Computed values

formula, symmetry, case, method, remark, result, experiment
B2AsSb, P3m1, -, HSEsol, -, computed electronic band gap 1.19 eV, -
In3Ga3PAs5, P3m1, "neutral As_i center, pure-element reservoirs, 36-atom supercell", PW91, doubtful: it includes the strain energy of another functional's geometry, ΔE_f 2.78 eV, -
Fe, Fm-3m, "(001) surface, 10.2 Å film", GGA-PBEsol, -, DOS near E_F (about ±0.2 eV) 1.250 states/eV per atom; DOS spin polarization near E_F 3.12 %, -
Hf2TiS3Se3, P3m1, "As_Se center (site 1 of 3), 1-in-12 replacement", PBE+D3(BJ), -, unit-cell parameter a 3.595 Å; unit-cell edge length c 17.32 Å; average distance from the dopant site to its 3 nearest neighbors 2.600 Å; change in average atomic volume -1.181 %, -
intermetallic AgAuCuSn, P3m1, "(11-20) surface plane, 8.4 Å thick film", PBE+D3, doubtful: it includes the strain energy of another functional's geometry, γ_surf 1.13 J/m^2, -
ordered ZnS0.5Se0.5, P3m1, "Cd_Zn center (next to 3 S and 1 Se), 1-in-18 replacement", PBE0@PBE, -, computed largest gap near E_F 3.337 eV; computed highest occupied to lowest unoccupied eigenvalue gap 3.337 eV, -
sodium yttrium fluoride NaYF4, R-3m, "(11-20) surface plane, 7.7 Å thick film", LDA, -, γ_surf 0.65 J/m^2, -
intermetallic NiCu2, Fm-3m, "(110) surface plane, 5.6 Å thick film", LDA, -, workfunction 5.23 eV, -
Sn5PbS4Se2, Amm2, -, GGA-PBE, -, computed electronic band gap 0.31 eV, -
Sc2YInO6, R3, -, r²SCAN, doubtful, hole eff. mass (directional harmonic avg.) 1.784 mₑ, -
intermetallic PtCuSn2, Pnnm, "(010) surface plane, 14.3 Å thick film", MACE-MPA-0 (machine-learned potential), -, γ_surf 0.72 J/m^2, -
chromium titanium zirconium nitride CrTi3ZrN5, I4mm, -, r²SCAN, -, net spin moment 0.25 μB per atom, -
rock-salt BaO, Fm-3m, -, AM05, -, computed electronic band gap 2.04 eV, band gap 4.2 eV (single crystal)
aluminum scandium indium nitride AlScInN3, Imm2, -, GGA-PBE, -, mean atomic volume 11.0 Å^3/atom, -
intermetallic CoAl7, P2/m, -, MEAM (force field), without LO-TO splitting, top zone-centre optical mode 382 cm-1, -
Sn3GeSi2N8, Pm, "Bi substituting for Sn (site 3 of 3), 1 in 6", GGA-PBEsol, -, computed largest gap near E_F 0.352 eV; computed highest occupied to lowest unoccupied eigenvalue gap 0.000 eV, -
fluorite-type ScH2, Fm-3m, "(110) surface plane, 6.7 Å thick film", GGA-PBEsol, -, DOS near E_F (about ±0.2 eV) 0.277 states/eV per atom, -
MnFe2Ni9, P2/m, "Cu substituting for Ni (site 2 of 4), 1 in 18", GGA-PBE, -, DOS near E_F (about ±0.4 eV) 0.803 states/eV per atom; DOS spin polarization near E_F -40.67 %; total spin moment per cell 28.79 μB; largest local spin magnetic moment μ_spin 3.290 μB, -
cubic BaTiO3, -, -, GGA-PBE, -, unit-cell parameter a 4.017 Å; mass density 5.973 g/cc; average nearest-neighbour interatomic distance 2.175 Å; average nearest-neighbor distance around Ti (CN = 6) 2.009 Å, "a = 4.009 Å (cubic, phase above 120 C), density 6.02 g/cm³ (cubic)"
yttrium indium nitride Y5InN6, C2/m, -, PET-OMAD-S+D3(BJ) (machine-learned potential), -, K_0 170 GPa, -
SnSSe, C2/m, -, PBE+D3(BJ), -, mean layer spacing 5.938 Å, -
intermetallic MnFeNi6, Fm-3m, "neutral Fe_Mn center, periodic cell with 32 atoms", GGA-PBEsol, -, mean radial displacement of the defect's first coordination shell (positive outward) -0.014 Å; maximum host-atom displacement 0.014 Å, -
intermetallic PtSn4, Ccce, "(001) surface plane, 12.8 Å thick film", GGA-PBEsol, -, average nearest-neighbour interatomic distance 2.693 Å; geometric slab thickness excluding atomic radii 11.64 Å; shortest interatomic distance 2.627 Å, -
ordered VMo4Ge1.5Si1.5, C2, "neutral Ge_Si center (next to 2 Ge and 8 Mo), periodic cell with 32 atoms", r²SCAN, -, DOS near E_F (about ±0.4 eV) 0.576 states/eV per atom, -
CsVBr3, P63/mmc, "neutral V vacancy, 30-atom cell", HSE, not the ground state, computed largest gap near E_F 1.307 eV; computed highest occupied to lowest unoccupied eigenvalue gap 0.980 eV; total spin moment per cell 13 μB; largest local spin magnetic moment μ_spin 2.639 μB, -
Ge2BiSbTe5, R3m, -, optB88-vdW, doubtful: it includes the strain energy of another functional's geometry, formation energy -0.12 eV atom⁻¹, -
2H-Ag, -, "(0001) surface plane, 12.1 Å thick film", PBE+SOC, -, computed electronic band gap 0.00 eV, "bulk Ag (Fm-3m): band gap 0 eV (a metal, no gap)"
scandium germanide ScGe, Cmcm, -, LDA, -, DOS near E_F (about ±0.2 eV) 0.531 states/eV per atom; mean Fermi velocity ⟨v_F⟩ 4.280 10⁵ m/s, -
ordered Mg0.5Cd0.5S, P3m1, "neutral v_Mg center, periodic cell with 36 atoms", GGA-PBEsol, "doubtful: the moment doesn't fit the electron count, so bands are partly filled on this k-mesh", total spin moment per cell 1.855 μB; largest local spin magnetic moment μ_spin 0.207 μB, -
B2 HfCo, -, "(110) surface plane, 13.2 Å thick film", r²SCAN, not the ground state; doubtful, workfunction 4.12 eV, -
ordered Ga0.75Al0.25P0.25As0.75, Pm, "neutral Ga_P center, pure-element reservoirs, 32-atom supercell", PBE+D3, doubtful: it includes the strain energy of another functional's geometry, ΔE_f 2.58 eV, -
Ge2BiSbS5, Cm, -, r²SCAN, doubtful: the cell and its end members may not have kept one structure, alloy formation enthalpy from the Cm parent compounds Ge2Sb2S5 and Ge2Bi2S5 1.657 meV per atom, -